DFT results

Within EAM (force field), FeCoNi$_2$ (Pmma) is found to have a frequency of the lowest Γ-point optical mode (negative values denote imaginary frequencies) of 116.2 cm⁻¹.
Within PET-OMat-S (machine-learned potential), Ni$_2$InBi (Pmn2$_1$) is found to have a volume of 17.8 Å3/atom.
Within GFN1-xTB (tight binding), Ga7P4As3 (Cm) is found to have a volume of 23.1 Å3/atom.
TiTa$_2$NbC$_4$ (Cmmm) (+2.25% shear strain between [100] and [001]) was studied in r²SCAN, where its D(E) averaged from about 0.2 eV below to about 0.2 eV above E$_F$ equals 0.323 states/eV per atom, its E$_{strain}$ equals 4.590 meV atom⁻¹ and its τ equals 6.014 GPa.
Within PBEsol, lithium niobite (LiNbO$_2$) (+3% biaxial strain in the (0001) plane, other dimensions held) is found to have a mean NN distance of 2.154 angstrom, a min. Li–1NN distance of 2.157 angstrom and a longest Li bond length in the first coordination shell of 2.157 angstrom.
PtCuAl$_3$ (P3m1) was studied in PBEsol, where its D(E) averaged from about 0.2 eV below to about 0.2 eV above E$_F$ equals 0.202 states/eV per atom.
Within r²SCAN, HfCo$_2$PtSi$_4$ (Pm) is found to have a calculated E$_{gap}$ of 0.00 eV.
Within PBE, zinc-blende CdTe (F-43m) (+1.6% uniaxial strain along [001]) is found to have a calculated minimum direct band gap of 0.579 eV. In experiments on unstrained CdTe (F-43m), the band gap is 1.44 eV.
beta-cobalt was studied in r²SCAN, where its elastic stiffness c12 equals 175.0 GPa, its elastic stiffness c44 equals 170.8 GPa, its maximum atom-resolved spin moment equals 1.958 μB, its Hill-averaged Poisson ratio equals 0.280, its polycrystalline longitudinal elastic wave velocity v$_l$ equals 6.313 km s⁻¹ and its isotropic aggregate V$_S$ equals 3.492 km s⁻¹. Experiment gives it a C12 of 160 GPa (298 K), a C44 of 92 GPa (298 K) and a Poisson's ratio of 0.337 (β (fcc), 298 K). Experiment gives Co (P63/mmc) a longitudinal speed of sound of 5.73 km/s (polycrystal). Experiment gives Co (cubic close-packed (fcc), nanocrystalline, Fm-3m) an ordered moment of 1.8 μB (film, 21.6 nm, for Co, 300 K, SQUID magnetometry). Experiment gives Co (hcp, P63/mmc) a transverse speed of sound of 3037 m/s, or 3.037 km/s (polycrystal).
SrNbAsO$_6$ (P312) was studied in PBE, where its calculated E$_{gap}$ equals 2.27 eV.
NaLiNb2O6 (R3) (-3.6% biaxial strain in the (0001) plane) was studied in GLLB-SC (remark: doubtful), where its electron effective mass m* equals 1.53 m_0.
Within LDA (VWN), NiCuAl (Imm2) is found to have a D(E) averaged from about 0.2 eV below to about 0.2 eV above E$_F$ of 0.475 states/eV per atom and an average v$_F$ of 6.228 10⁵ m/s.
HfVCSi (R3m) (at 5 GPa) was studied in LAK, where its D(E) averaged from about 0.2 eV below to about 0.2 eV above E$_F$ equals 0.465 states/eV per atom, its average v$_F$ equals 3.955 10⁵ m/s, its spin polarization around the Fermi energy equals 9.58 % and its maximum atom-resolved spin moment equals 0.735 μB.
SnSi3Ge4 (Pmm2) was studied in PBE, where its longest Sn bond length in the first coordination shell equals 2.643 angstrom.
Co$_3$ZnF$_8$ (P2/m) (-1.5% uniaxial strain along [010]) was studied in PBEsol, where its maximum atom-resolved spin moment equals 2.629 μB.
Within PET-OMat-S (machine-learned potential), Fe2CoPd (P4/mmm) (on the lattice of Fe2CoNi) (remark: without LO-TO splitting) is found to have a highest-frequency Γ mode without LO–TO splitting of 270 cm⁻¹.
An atomically thin sheet of Sc$_2$PCl$_2$I was studied in HSEsol, where its calculated minimum direct band gap equals 1.820 eV.
Within PBE, Li$_3$SI (R3) is found to have a frequency of the lowest Γ-point optical mode (negative values denote imaginary frequencies) of 32.64 cm⁻¹, a mean clamped-ion dielectric constant of 4.158, an orientationally averaged refractive index in the long-wavelength limit of 2.039 and a Δn (n$_e$ − n$_o$) of 0.000.
Within PBE, La2MnAlSe6 (P4/mmm) (remark: doubtful: it includes the strain energy of another functional's geometry) is found to have an E$_f$ of -1.05 eV/atom.
Cd$_2$InPO$_2$ (I4/mmm) was studied in MACE-MPA-0 (machine-learned potential), where its volume equals 17.8 Å3/atom.
Within PBEsol, La$_4$Mn$_3$FeSi$_4$ (Pmm2) (+1.5% biaxial strain in the (001) plane) is found to have an a of 4.094 angstrom, a cell length b of 8.147 angstrom, a lattice parameter c of 7.118 angstrom, a ρ of 6.215 g/cm3, a mean NN distance of 2.572 angstrom and a min. La–1NN distance of 3.000 angstrom.
Within LDA+SOC, SnCuO$_2$ (P4mm) is found to have a bulk modulus of 47 GPa.
Sc$_3$In$_3$AlN$_7$ (Cm) (+1% biaxial strain in the (001) plane) was studied in PBE, where its electron effective mass m* equals 0.48 m_0.
Within MACE-MPA-0+D3(BJ) (machine-learned potential), HfPtS4 (P2/m) (+2% uniaxial strain along [100], other dimensions held) (remark: without LO-TO splitting) is found to have a highest-frequency Γ mode without LO–TO splitting of 336 cm⁻¹.
WSSe (Cm) (+0.8% biaxial strain in the (100) plane) was studied in GFN1-xTB (tight binding), where its volume equals 18.1 Å3/atom.
ordered Ge$_{0.75}$Si$_{0.25}$ (P-6m2) (-2% uniaxial strain along [0001]) was studied in GFN1-xTB (tight binding), where its frequency of the lowest Γ-point optical mode (negative values denote imaginary frequencies) equals 42.45 cm⁻¹.
Within rev-vdW-DF2, boron arsenide (BAs) (P6$_3$/mmc) (remark: doubtful) is found to have a lattice parameter c of 7.325 angstrom.
Within r²SCAN, SrZrV2O8 (C2/m) is found to have a net spin moment of 0.00 μB per atom.
Within PET-OMat-S (machine-learned potential), ordered CdS$_{0.5}$Se$_{0.5}$ (P3m1) is found to have a frequency of the lowest Γ-point optical mode (negative values denote imaginary frequencies) of 39.46 cm⁻¹.
ordered Ba$_{0.5}$Sr$_{0.5}$ZrO$_3$ (P4/mmm) (at 3 GPa) was studied in MACE-MPA-0+D3(BJ) (machine-learned potential), where its volume equals 14.6 Å3/atom.
ordered Ga$_{0.375}$Al$_{0.625}$N (P3m1) (P3m1 order with 38% unlike pairs) was studied in LDA (remark: doubtful: it includes the strain energy of another functional's geometry), where its E$_f$ equals -1.32 eV/atom.
ordered Zr$_{0.75}$Ti$_{0.25}$O$_2$ (I-42m) (+2% biaxial strain in the (001) plane) was studied in HSE06, where its calculated E$_{gap}$ equals 4.88 eV.